Compound & Symmetry & System & Functional & Result & experimental value \\
\hline
monoclinic KRbIn2As2O & Cm, No. 8 & sheared by +2.25% between the [010] and [100] axes & PET-MAD-S 1.6 (machine-learned potential) & minimum optical phonon frequency ω_min at the Γ point (imaginary modes negative) 68.10 cm^-1 & - \\
3R-niobium disulphide & R3m, No. 160 & - & r²SCAN+D3(BJ) & average DOS within approximately ±0.2 eV of the Fermi level 0.925 states/eV per atom; average band velocity magnitude at E_F 2.179 10⁵ m/s & - \\
rhombohedral SrTeSO6 & R3, No. 146 & - & vdW-DF3-opt1 & volume 20.9 Å^3/atom & - \\
hexagonal CrB2 (chromium diboride) & P6_3/mmc, No. 194 & - & r2SCAN & volume 7.7 Å^3/atom & CrB2 (P6/mmm): volume 7.82 Å³/atom (diffraction) \\